crystal  space group  case  lab value  theory  remark  result
TiReS3Se  P3m1  -  -  PBE+D3(BJ)  -  volumetric mass density 6.137 g/cc; ⟨dNN⟩ 2.422 Å; lattice parameter a 3.296 Å; lattice constant c 11.77 Å; average distance from the Ti site to its 6 nearest neighbors 2.473 Å
Ga₅AlN₆  No. 156  +1% [11-20] uniaxial strain, lateral dimensions fixed  -  DFT-PBEsol  -  ⟨dNN⟩ 1.936 Å; minimum first-shell distance around N 1.899 Å; maximum distance from N to its first-shell neighbors 1.962 Å
W₂CoAl₅  No. 123  under uniaxial strain of +1% in the [100] direction  -  PW91  -  net magnetic moment μ 0.20 Bohr magnetons per atom
AlGaB₂As₄  No. 111  constrained to the AlGaB₂P₄ lattice  -  DFT-PBEsol  -  ⟨dNN⟩ 2.109 Å; average distance from the As site to its 4 nearest neighbors 2.171 Å
Ta₂NbTiN₄  No. 156  +1% biaxial (0001) strain at constant perpendicular cell length  -  PET-OMat-S (machine-learned potential)  -  elastic strain energy 4.822 meV per atom; avg. in-plane stress (+ = tension) 7.175 GPa
Al₇P₄As₃  No. 8  -  -  DFT-PBEsol  -  volumetric mass density 2.969 g/cc; ⟨dNN⟩ 2.388 Å; lattice parameter a 17.12 Å; length of lattice vector b 3.934 Å; lattice constant c 9.624 Å; β angle of the conventional unit cell 112.0 °
InNbCGe  No. 160  -  -  PET-MAD-S 1.6 (machine-learned potential)  doubtful: it relaxed to a cell whose proportions differ from the given one's by over 8%  bulk modulus B0 101 GPa
Nb₅Al₂C₃  No. 166  biaxially strained by +0.75% in the (0001) plane  -  DFT-PBEsol  -  average volume per atom 13.8 Å3/atom
AlCu  Pm-3m  started as CsCl type  AlCu (C2/m): volume 14.03 Å³/atom (diffraction)  EAM (force field)  -  average volume per atom 11.5 Å3/atom
cubic AlN  No. 216  -  AlN (F-43m): highest zone-centre phonon 646 cm⁻¹ (film, infrared spectroscopic ellipsometry)  PET-MAD-S 1.6+D3(BJ) (machine-learned potential)  without LO-TO splitting  highest-frequency Γ mode without LO–TO splitting 669 cm^-1
antiperovskite Cr₃GaN  -  -3.6% biaxial (001) strain at constant perpendicular cell length  -  DFT-PBE  -  frequency of the lowest Γ-point optical mode (negative values denote imaginary frequencies) 106.6 cm^-1
AlSb  No. 119  -  AlSb (F-43m): volume 28.86 Å³/atom (diffraction)  DFT (LDA)  -  average volume per atom 22.4 Å3/atom